Crystal	Symmetry	Functional	Result	experiment
LaY2Mg3RhIr2	#38	r²SCAN	calculated electronic band gap 0.00 eV	-
BiMnSe2Br	#62	r2SCAN+rVV10	Mn-projected spin moment magnitude from a calculation with spin-orbit coupling 4.37 Bohr magnetons	-
KPb2NpBr8	#10	r2SCAN+rVV10	nearest-neighbour bond length d(Np–Br) 2.89 angstrom; nearest-neighbour bond length d(Pb–Br) 2.94 angstrom; nearest-neighbour bond length d(K–Br) 3.18 angstrom	-
V3Zn3N	#227	r²SCAN	optical absorption per unit volume of a small spherical particle in water between 400 and 700 nm 12 μm²/μm³; optical absorption per unit volume of a small spherical particle in water between 700 and 1350 nm 4.8 μm²/μm³	-
Sr2ZrTiO6	#99	r²SCAN	number of 4d electrons per zirconium atom in filled states 1.8; centroid of the occupied Zr 4d PDOS (E_VBM = 0) -3.13 eV; number of 3d electrons per titanium atom in filled states 2.0; centroid of the occupied Ti 3d PDOS (E_VBM = 0) -3.11 eV; number of 2p electrons per oxygen atom in filled states 5.1; centroid of the occupied O 2p PDOS (E_VBM = 0) -2.05 eV	-
BaH6F8	#190	HSE	calculated electronic band gap 10.11 eV	-
HfCu	#129	r²SCAN	imaginary part of the interband dielectric function at 0.5 eV 20; imaginary part of the interband dielectric function at 0.75 eV 19; imaginary part of the interband dielectric function at 1 eV 13; imaginary part of the interband dielectric function at 1.25 eV 11; imaginary part of the interband dielectric function at 1.5 eV 17; imaginary part of the interband dielectric function at 2 eV 23	-
C8H12N2O6	P21	r2SCAN+rVV10	E(VB) − E(VB−1) 0.00 eV	-
Zr2NiAl5	#55	r²SCAN	elastic stiffness C44 94.3 GPa; elastic stiffness C55 97.3 GPa; elastic stiffness C66 71.5 GPa	-
C16H18Cl2O2Sn	#2	r2SCAN+rVV10	m* of holes at 7° from the normal to (001) 6.1 m_e; hole effective mass at 8° from the normal to the ac plane 18 m_e; effective mass of holes at 7° to the a-axis 30 m_e	-
Ir3Ga2S2	#166	r²SCAN	electric field gradient V_zz at S -1.44 ×10²¹ V/m²; asymmetry parameter of the electric field gradient at S 0.00; size of the S NMR quadrupolar coupling C_Q 2.41 MHz; highest zero-field quadrupole resonance frequency of the S nuclei 1.21 MHz	-
YTiNi	#129	r²SCAN	average interband dielectric loss factor ε″ over the 800–2500 nm band 23	-
Cu2MgMn4(PO4)6	#1	r2SCAN+U	elastic stiffness C45 9.3 GPa; elastic stiffness C46 7.2 GPa; elastic stiffness C56 5.8 GPa	-
HfRhPtGa	#119	r²SCAN	average Bader volume of Hf 12.0 Å^3; average Bader volume of Rh 17.5 Å^3; average Bader volume of Pt 20.2 Å^3; average Bader volume of Ga 13.0 Å^3	-
C11H12F2O4	#5	r2SCAN+rVV10	modulus of rigidity 7.3 GPa; Young's modulus 18.6 GPa; Poisson ratio 0.28; ρ 1.61 g/cm3; bulk modulus under hydrostatic loading 14.3 GPa; A_U 0.66	-
Cs3RbCd2Cl8	#164	r2SCAN with spin–orbit coupling	SOC-induced valence-band spin splitting 0.00 meV; spin-splitting parameter α of the valence band 0.00 eV Å; CB spin splitting 0.00 meV; spin-splitting coefficient α_CB 0.00 eV Å	-
Rb2AgSnBr5	#36	r2SCAN+rVV10 shifted to the HSE06 gap	direct-transition absorption onset at α = 1 × 10⁴ cm⁻¹ 3.33 eV; calculated absorption onset energy minus bandgap 0.28 eV; direct-transition absorption onset at α = 10 × 10⁴ cm⁻¹ 3.86 eV; 589 nm absorption coefficient due to k-conserving transitions 0.00 per μm; theoretical maximum power conversion efficiency of a 0.5 μm thick solar cell from direct absorption 2.1 %	-
BaGeS3	#14	r2SCAN+rVV10	centroid of the occupied S 3p PDOS (E_VBM = 0) -2.11 eV	-
ZrTaNi6	#187	r²SCAN	CIELAB lightness L* 82; CIELAB a* -2; CIELAB b* -3; CIELAB chroma 3	-
Rb2SbBr6	#225	r2SCAN+rVV10	average volume per atom 33.2 Å3/atom	Rb2SbBr6 (I41/amd): volume 34.54 Å³/atom (diffraction)
SrGeRuO6	#163	r²SCAN	net magnetic moment μ 0.00 μ_B/atom	-
Ag2CdSnTe3S	Cm	r2SCAN+rVV10 shifted to the HSE06 gap	refractive index n along [100] at λ = 589 nm 2.82; n_b(589 nm) 2.98; RI (λ = 589 nm, ⊥ ab plane) 3.59	-
Sc2Ti2Sn2N	#139	r²SCAN	ρλ product along the least favorable axis 24.5 ×10⁻¹⁶ Ω m²	-
Hf3PtC	#63	r²SCAN	imaginary part of the interband dielectric function at 3 eV 8.3; imaginary part of the interband dielectric function at 5 eV 10	-
FeSb	#51	r2SCAN+rVV10	Fe 3d projected DOS at the Fermi level (states/eV per Fe atom) 0.46; Sb 5s projected DOS at the Fermi level (states/eV per Sb atom) 0.035; Sb 5p projected DOS at the Fermi level (states/eV per Sb atom) 0.38	-
LiAc2NpS6	#14	r²SCAN	number of 6d electrons per actinium atom in filled states 1.7; number of 5f electrons per actinium atom in filled states 0.5; centroid of the occupied Ac 5f PDOS (E_VBM = 0) -3.09 eV; number of 6d electrons per neptunium atom in filled states 2.6; number of 5f electrons per neptunium atom in filled states 3.9; centroid of the occupied Np 5f PDOS (E_VBM = 0) -0.92 eV	-
AgMnCl3	#148	r2SCAN+U	electric field gradient V_zz at Cl -6.21 ×10²¹ V/m²; asymmetry parameter of the electric field gradient at Cl 0.35; size of the Cl NMR quadrupolar coupling C_Q 12.3 MHz; highest zero-field quadrupole resonance frequency of the Cl nuclei 6.26 MHz	-
K5InI6	#12	r2SCAN+rVV10	electric field gradient V_zz at In -0.046 ×10²¹ V/m²; asymmetry parameter of the electric field gradient at In 0.42; size of the In NMR quadrupolar coupling C_Q 0.850 MHz; highest zero-field quadrupole resonance frequency of the In nuclei 0.140 MHz	-
Mg4Cu2In5	#10	r²SCAN	unscreened intraband plasma energy 6.67 eV; lowest principal unscreened plasma frequency 5.75 eV; lowest volume plasmon energy E_p 11.60 eV; −ε′/ε″ (633 nm) 1.8; solar absorptivity of the opaque material 15 %; luminous transmittance of a 10 nm thick film 18 %	-
Sr5(BO3)3F	#62	r²SCAN	nearest-neighbour bond length d(B–O) 1.37 angstrom; nearest-neighbour bond length d(Sr–F) 2.40 angstrom; nearest-neighbour bond length d(Sr–O) 2.44 angstrom	-
AmTiO3Cl	#12	r²SCAN	N_v at 300 K 4.1e+20 cm⁻³; energy separation to the next valence band of the same spin 0.04 eV; energy separation between the spin-up and spin-down valence-band maxima 2.20 eV	-
Ba3Bi(BO3)3	#148	r²SCAN	elastic stiffness C15 8.4 GPa	-